Computed values

Crystal; Space group; Case; Method; Remark; Result; measured
SrPdPt₂O₆; Cmmm; -; SOGGA; -; incompressibility 197 GPa; -
L12 Fe3Ga; Pm-3m; -1% biaxial strain in the (001) plane; hybrid DFT (HSE06); without LO-TO splitting; highest Γ-point phonon frequency 280 cm⁻¹; -
dihafnium silicide; I4/mcm; (001) in-plane biaxial strain of -1.2%; DFT (r2SCAN); without LO-TO splitting; highest Γ-point phonon frequency 361 cm⁻¹; -
In2AlGaSe6; P1; at 8 GPa; DFT (LDA); -; calculated bandgap 1.0 eV; -
Sr2Ca2Mg2Sb3As; Cm; -; MACE-MPA-0 (machine-learned potential); -; "GH 22.18 GPa; Hill-averaged Young's modulus 54.97 GPa; maximum zone-centre vibrational frequency of the computational cell 240.3 cm⁻¹; Voigt-Reuss-Hill Poisson ratio ν_VRH 0.239; polycrystalline longitudinal sound velocity 4.005 km/s; polycrystalline shear wave velocity 2.344 km/s"; -
GaAl₂As₃; Pmn2₁; -; hybrid DFT (HSE06); -; calculated bandgap 2.0 eV; -
Y3IrPd2Al3; P-62m; -; DFT (r2SCAN); -; formation energy per atom -1.0 eV atom⁻¹; -
NbNiCuAl; P6₃mc; -; r2SCAN+rVV10; -; cell volume per atom 14 Å³/atom; -
ilmenite-type LiNbO3; R-3; +2% biaxial strain in the (11-20) plane, other dimensions held; DFT (r2SCAN); without LO-TO splitting; highest Γ-point phonon frequency 781 cm⁻¹; unstrained LiNbO3 (R-3): highest zone-centre phonon = 738 cm⁻¹ (powder, Raman scattering)
CsRbAlInO₄; P2/m; -; DFT (r2SCAN); -; cell volume per atom 15 Å³/atom; -
CaPtAs; P6̄m2; -; DFT (PBEsol); -; c-axis resistivity–mean free path product 20.88 10⁻¹⁶ Ω m²; -
Mg3Y2Mn; P4/mmm; -; MACE-MPA-0 (machine-learned potential); -; "elastic tensor component C44 37.68 GPa; Voigt-Reuss-Hill Poisson ratio ν_VRH 0.276; polycrystalline longitudinal sound velocity 4.357 km/s; polycrystalline shear wave velocity 2.424 km/s; Debye temperature from elastic constants 278.9 K"; -
Pd₂InAl; Fm3̄m; -; DFT (PBEsol); -; "lowest zone-centre optic mode frequency (negative when imaginary) 108.5 cm⁻¹; electron-phonon coupling constant λ 0.618; mean free path le of conduction electrons at room temperature 10.08 nm"; -
TiHfAu; P3̄m1; -; DFT (PBEsol); -; formation energy per atom -0.2 eV atom⁻¹; -
CuZr₂As₃; P4̄m2; -; DFT (r2SCAN); without LO-TO splitting; highest Γ-point phonon frequency 250 cm⁻¹; -
Sc4Se5S; Pm; -; DFT (r2SCAN); -; static dielectric constant 17; -